| Formula | Space group | Theory | Volume [Å³ per atom] | expt. |
|---|---|---|---|---|
| PdAu₆Zn₅ | Cmmm, orthorhombic | r²SCAN | 15.8 | - |
| KLuAgTe₃ | P2₁/m, monoclinic | r²SCAN+rVV10 | 32.2 | - |
| C₉H₈N₂ | Pc, monoclinic | r²SCAN+rVV10 | 10.0 | - |
| hcp technetium | - | r²SCAN | 14.2 | volume = 14.30 Å³/atom (diffraction) |
| TaNb₅ | Cmmm, orthorhombic | r²SCAN | 18.0 | - |
| Y₃Ga₃Cr₂O₁₂ | Ia3̄d, cubic | r²SCAN+U | 11.6 | - |
| Sr₂PuO₅ | C2/c, monoclinic | r²SCAN+U | 16.0 | - |
| Hf₂ZrRu₅B₂ | P4/mbm, tetragonal | r²SCAN | 14.0 | - |
| hcp palladium | P6₃/mmc, hexagonal | r²SCAN | 15.0 | Pd (Fm-3m): volume = 14.71 Å³/atom (diffraction) |
| Na₅AlS₄ | P2₁/m, monoclinic | r²SCAN | 22.1 | - |
| Nb4NiBi2 | I4/mcm | r²SCAN | 19.9 | - |
| C8H8Cl2CoN4S2 | C2/c | r²SCAN+rVV10 | 12.5 | - |
| Sr₂Pt₂Ga | Immm, orthorhombic | r²SCAN | 23.7 | - |
| Ba2La3Si7 | P-62m | r²SCAN | 26.1 | - |
| langbeinite-type Cs₂Ni₂Mo₃O₁₂ | - | r²SCAN+U | 16.5 | - |
| Cu₃Au | P6₃/mmc, hexagonal | r²SCAN | 13.0 | Cu3Au (Pm-3m): volume = 13.08 Å³/atom (diffraction) |